{"compound": "C3HfNbTa", "space_group": "Imm2", "method": "r2SCAN", "mean atomic volume [Å³/atom]": 11.6}
{"compound": "chalcopyrite AgAlS2", "space_group": "I-42d", "method": "LDA", "mean atomic volume [Å³/atom]": 20.1, "experiment": "volume 20.80 Å³/atom (diffraction)"}
{"compound": "HfTiSi2", "space_group": "P21/m", "method": "LDA", "mean atomic volume [Å³/atom]": 15.4}
{"compound": "S2Se3Zn5", "space_group": "I-4m2", "method": "Stillinger-Weber (force field)", "mean atomic volume [Å³/atom]": 21.7}
{"compound": "SeY", "space_group": "Immm", "method": "PBEsol", "mean atomic volume [Å³/atom]": 23.0, "experiment": "SeY (Fm-3m): volume 23.76 Å³/atom (diffraction)"}
{"compound": "S2Se4Sn3", "space_group": "C2/m", "method": "PET-OMat-S+D3(BJ) (machine-learned potential)", "mean atomic volume [Å³/atom]": 24.8}
{"compound": "HfPtSi2", "space_group": "Pmn21", "method": "MACE-MPA-0 (machine-learned potential)", "mean atomic volume [Å³/atom]": 15.5}
{"compound": "C2GaV", "space_group": "P3m1", "method": "PBEsol", "mean atomic volume [Å³/atom]": 11.5}
{"compound": "AlCN3Ta3", "space_group": "Pmm2", "method": "r2SCAN", "mean atomic volume [Å³/atom]": 10.3}
{"compound": "Mg3ZnSi4N8", "space_group": "P1", "method": "PET-OMAD-S (machine-learned potential)", "mean atomic volume [Å³/atom]": 10.6}
{"compound": "cubic GeTe", "space_group": "Fm-3m", "method": "PBE", "mean atomic volume [Å³/atom]": 26.9, "experiment": "volume 27.27 Å³/atom (diffraction)"}
{"compound": "Co6FePt", "space_group": "Fm-3m", "method": "PBEsol", "mean atomic volume [Å³/atom]": 11.2}